We ran r²SCAN+D3(BJ) on a two-dimensional crystal of MoReSe4 in Pmmn (2 layers thick) and found that its mean nearest-neighbor separation is 2.502 Å, its thickness between the outermost atoms is 10.02 Å and its average interlayer spacing is 6.520 Å. We ran MS-PBEl on the (110) face of cubic BiRb3 in Fm-3m (12.6 Å thin film) (remark: doubtful: it includes the strain energy of another functional's geometry) and found that its specific surface energy is 0.2 J/m^2. We ran DFT-r2SCAN on the (001) surface of HfFeGe in P4/nmm (12.4 Å film) and found that its density of states N(E) averaged over approximately EF ± 0.2 eV is 0.393 states/eV per atom. When Al substituting for Si in a sheet of SiTe2 (1 in 8) is calculated with DFT-PBEsol, the energy of substitution is -0.4 eV. When a cadmium dopant on a strontium site (Cd_Sr) (8-fold site) in HfO3Sr in Cmcm (1-in-8 replacement) is calculated with MACE-MPA-0+D3(BJ) (machine-learned potential) (remark: doubtful: the cell's symmetry or starting geometry may have kept it from a lower structure), the energy of substitution is 5.1 eV. When the (100) face of CuK2Se4V in Fddd (5.5 Å thin film) is calculated with DFT-HSE06, the max. atomic spin moment ms is 2.030 μB. We ran DFT-r2SCAN on Ca substituting for La (8-fold site) in LaTaN2O in Pmc21 (1 in 8) and found that its energy of substitution is 2.7 eV. We ran r²SCAN+rVV10 on FeNi2 in Cmcm and found that its net magnetization is 1.5 Bohr magnetons per atom. In the lab, FeNi2 (alloy, Fm-3m) shows a saturation moment per atom of 1.444 μB (2 K, SQUID). When the (100) face of HfRuSi in Pnma (6.4 Å thin film) is calculated with PBEsol+DMFT, the max. long-lived d moment (PM state) is 0.148 μB, the max. d-shell μ_inst is 1.470 μB and the quasiparticle mass enhancement 1/Z is 1.082. When GeSn in P63/mmc is calculated with AM05 (remark: doubtful: it includes the strain energy of another functional's geometry), the formation energy per atom is 0.0 eV per atom. We ran PBEsol+DMFT on a manganese dopant on an indium site (Mn_In) in ZB AsIn (Mn doping level: 6.25%) and found that its max. long-lived d moment (PM state) is 4.521 μB and its max. d-shell μ_inst is 4.583 μB. We ran PET-OMat-S (machine-learned potential) on the (110) face of CHf2N3Nb2 in P2/m (13.3 Å thin film) and found that its specific surface energy is 1.6 J/m^2.